Calculated properties

Calculations on rhombohedral Ba2CaO3S3Zn3 [R3] ((0001) plane strained biaxially by -4.5%) with PBEsol yield a strain-induced change in total energy of 34.12 meV/atom and a mean in-plane stress (negative in compression) of -6.525 GPa.
With MACE-MPA-0+D3(BJ) (machine-learned potential), we obtain for triclinic CdMgS3Zn [P1] a polycrystalline shear modulus in the Voigt-Reuss-Hill approximation of 20.56 GPa, a Young's modulus (Voigt–Reuss–Hill average) of 55.89 GPa, a Poisson's ratio from the Hill-averaged bulk and shear moduli of 0.359, a polycrystalline longitudinal elastic wave velocity vl of 5.012 km/s, a transverse elastic wave velocity in the polycrystal of 2.351 km/s and a θD^el of 280.4 K.
Calculations on tetragonal CuMg2Sn [P4/mmm] with PBEsol (remark: doubtful) yield a DOS near EF (about ±0.2 eV) of 0.342 states/eV per atom and a Fermi-surface average of vF of 10.01 10⁵ m/s.
With MACE-MPA-0 (machine-learned potential), we obtain for Li2AcAlTe3S [Cm] a polycrystalline shear modulus in the Voigt-Reuss-Hill approximation of 16.08 GPa, a Young's modulus (Voigt–Reuss–Hill average) of 41.56 GPa, an ω_max(Γ) of the simulation cell of 409.2 cm^-1, a Poisson's ratio from the Hill-averaged bulk and shear moduli of 0.293, a polycrystalline longitudinal elastic wave velocity vl of 3.312 km/s and a transverse elastic wave velocity in the polycrystal of 1.793 km/s.
With PBEsol, we obtain for A15 PtTa3 an incompressibility of 244 GPa.
Calculations on orthorhombic InCl (indium(I) chloride) [Cmcm] ((001) plane strained biaxially by -0.75%) with r2SCAN yield a distance from Cl to its farthest first-shell neighbor of 3.152 Å and an out-of-plane strain normal to (001) of 0.755 %.
Calculations on tetragonal ordered Mg0.25Zn0.75O [P-4m2] with PET-OMat-S (machine-learned potential) yield a cell volume per atom of 12.4 Å3/atom.
Calculations on NiSn [Pm-3m] with r2SCAN (remark: without LO-TO splitting) yield a highest-frequency Γ mode without LO–TO splitting of 126 cm^-1.
Calculations on tetragonal BPSi2 [I-42d] with HSE06 yield a calculated lowest direct bandgap of 1.025 eV.
With HSE06, we obtain for trigonal Co2P2Ti [P-3m1] a lowest optical-branch frequency at the BZ center (negative for an imaginary mode) of 197.3 cm^-1.
With HSE06, we obtain for InGa6P5As2 [R3m] (-2.25% uniaxial strain along [11-20], other dimensions held) a lowest optical-branch frequency at the BZ center (negative for an imaginary mode) of 36.70 cm^-1.
Calculations on NaYIn2Cl6 [R3] with optB88-vdW yield a conduction-band effective mass of 0.75 m₀.
With r2SCAN, we obtain for tetragonal Ru3V2Zn [P4/mmm] (ε_[001] = -1.6%, uniaxial) an average strain perpendicular to the loading direction of 0.467 %.
With AM05, we obtain for trigonal Al8Sc3Y [P3m1] a calculated Eg of 0.00 eV.
Calculations on rhombohedral CaSnO3 (calcium stannate) [R-3] (-3% [11-20] uniaxial strain, lateral dimensions fixed) with HSE06 yield a calculated Eg of 5.07 eV. In the lab, unstrained CaSnO3 (R-3) shows a band gap of 4.4 eV (powder, optical absorption).
With HSE06+D3(BJ), we obtain for monoclinic Ga2S2Se3 [Cm] a calculated Eg of 1.58 eV.